Calculated properties

crystal	symmetry	case	method	remark	result	observed
NaLiFe2P2	P4mm, tetragonal	Sb(P) defect (site 2 of 2), 1 in 8	DFT-LDA	-	density of states within about 0.4 eV of the Fermi level 0.564 states/eV per atom	-
In2Si2O7	C2/m	-	CAM-B3LYP	-	calculated widest gap near the Fermi level 8.028 eV; calculated gap between filled and empty levels 8.028 eV	-
1T-tantalum disulfide	P-3m1, trigonal	two-dimensional structure, 1 layer	r²SCAN+D3(BJ)	-	work function 5.09 eV	TaS2 (P-3m1): work function 5.2 eV
calcium orthostannate	Imma, orthorhombic	Ga(Sn) defect, 1 in 4	SCAN	-	net spin moment of the cell 0.916 μB; largest spin moment on one atom 0.142 μB	-
MnPt6Ni5(001) slab	P2/m, monoclinic	12.9 Å film	DFT (PBEsol)	-	mean distance to the nearest neighbour 2.589 Å; distance between the film's outermost nuclei 10.76 Å; shortest distance between two atoms 2.568 Å	-
MgZn7S4Se4	P1, triclinic	V(Se) (q = 0) defect (site 2 of 4), 32-atom cell, from the pure elements	r²SCAN+D3(BJ)	doubtful: it includes the strain energy of another functional's geometry	defect formation energy 3.86 eV	-
Ta4AuC2As	P-6m2	-	DFT (PBEsol)	-	volume 14.2 Å³ per atom	-
η2-AlCu	C2/m, monoclinic	Pd(Al) defect (next to 5 Al and 6 Cu), 1 in 15	mBEEF	doubtful: it includes the strain energy of another functional's geometry	substitution energy -0.66 eV	-
WTiSi3C5	P3m1, trigonal	N(C) defect (next to 1 Si and 3 Ti), 1 in 20	GAM	doubtful: the cells may differ in a second way, such as a distortion that only some of them made, so their differences needn't come from the stated change	density of states within about 0.4 eV of the Fermi level 0.287 states/eV per atom	-
Ga6TeSe2S3	P3m1, trigonal	Si(Ga) defect (site 5 of 6), 5.56% Si	r²SCAN+D3(BJ)	-	lattice constant a 3.710 Å; lattice constant c 23.83 Å; mean distance from the doped site to its 4 nearest neighbours 2.507 Å; change in volume per atom -0.739 %	-
WMoC(10-10) slab	P-3m1, trigonal	5.3 Å film	MACE-MPA-0 (machine-learned potential)	-	surface energy 3.07 J/m²	-
LaCo2	P6/mmm	(11-20) surface, 7.8 Å film	AM05	-	density of states within about 0.2 eV of the Fermi level 1.383 states/eV per atom; spin polarisation near the Fermi level -46.59 %; largest spin moment on one atom 1.110 μB	-
La3Pd2Si2N3(100) slab	I4/mmm, tetragonal	5.8 Å film	HSE06 hybrid DFT	-	density of states within about 0.2 eV of the Fermi level 0.308 states/eV per atom	-
NpAl4	Imma	(100) surface, 4.4 Å film	DFT (PBEsol)	not the ground state; doubtful	density of states within about 0.2 eV of the Fermi level 1.984 states/eV per atom; spin polarisation near the Fermi level 63.90 %	-
CoNiCu6	R3m, rhombohedral	-	DFT (PBEsol)	-	volume 11.1 Å³ per atom	-
ScSnO2	R-3m, rhombohedral	-	DFT (PBEsol)	-	elastic constant C33 315.3 GPa; elastic constant C44 27.99 GPa; Poisson's ratio (Hill average) 0.311; longitudinal speed of sound in a polycrystal 6.000 km/s; transverse speed of sound in a polycrystal 3.143 km/s; elastic Debye temperature 427.3 K	-
LaIrAl6	P4/mmm, tetragonal	Ba(La) defect, 1 in 4	r2SCAN meta-GGA	-	lattice constant a 4.310 Å; lattice constant c 8.465 Å; mean distance from the doped site to its 16 nearest neighbours 3.468 Å; change in volume per atom 1.386 %	-
Au4InSi	P-1	neutral Au vacancy (site 4 of 4), 36-atom cell, from the pure elements	HSE06 hybrid DFT	doubtful: it includes the strain energy of another functional's geometry	defect formation energy 0.44 eV	-
Sc3ZnN	Imma, orthorhombic	Zn(N) (q = 0) defect, 30-atom cell	r²SCAN+D3(BJ)	-	net spin moment of the cell 0.941 μB; largest spin moment on one atom 0.086 μB	-
Ag2Ga2SO3	C2, monoclinic	-	r2SCAN meta-GGA	-	volume 15.2 Å³ per atom	-
Ga8P7As	P3m1	neutral Ga vacancy (site 2 of 8), 48-atom cell, from the pure elements	r2SCAN meta-GGA	doubtful	defect formation energy 4.82 eV	-
V5W4Cr	P4/mmm, tetragonal	-	r²SCAN+rVV10	-	density of states within about 0.2 eV of the Fermi level 0.846 states/eV per atom	-
KNbO3	P4mm	Ru substituting for Nb, 1 in 8	TASK	-	net spin moment of the cell 3.007 μB; largest spin moment on one atom 1.961 μB	-
cubic antiperovskite Ca3SiO	-	P(Si) defect, 1 in 7	r2SCAN meta-GGA	-	substitution energy -0.82 eV	-
Cd3Se2Te	Imm2	(100) surface, 13.2 Å film	r2SCAN meta-GGA	-	ionization potential 5.81 eV	-
Ti2Mo2N3(100) slab	I4/mmm, tetragonal	8.4 Å film	DFT (PBEsol)	-	surface energy 1.88 J/m²	-
Co3Pt(100) slab	I4/mmm, tetragonal	3.6 Å film	r²SCAN+SOC	-	net moment 1.63 μB per atom	-
Ca2HfIr3	P6_3/mmc, hexagonal	-	r²SCAN+SOC	-	density of states within about 0.4 eV of the Fermi level 0.649 states/eV per atom	-
Cs3Ag3As2	R-3m, rhombohedral	-	DFT (PBEsol)	-	elastic Debye temperature 125.9 K	-
Mo4S2TeSe5	Pm, monoclinic	-	SCAN+rVV10	-	energy of formation -0.71 eV per atom	-
SrTe2(100) slab	I4/mcm, tetragonal	13.8 Å film	r2SCAN meta-GGA	-	calculated smallest direct gap 1.367 eV	-
LaYPt4Ni6	Immm, orthorhombic	-	r2SCAN meta-GGA	-	energy of formation -0.53 eV per atom	-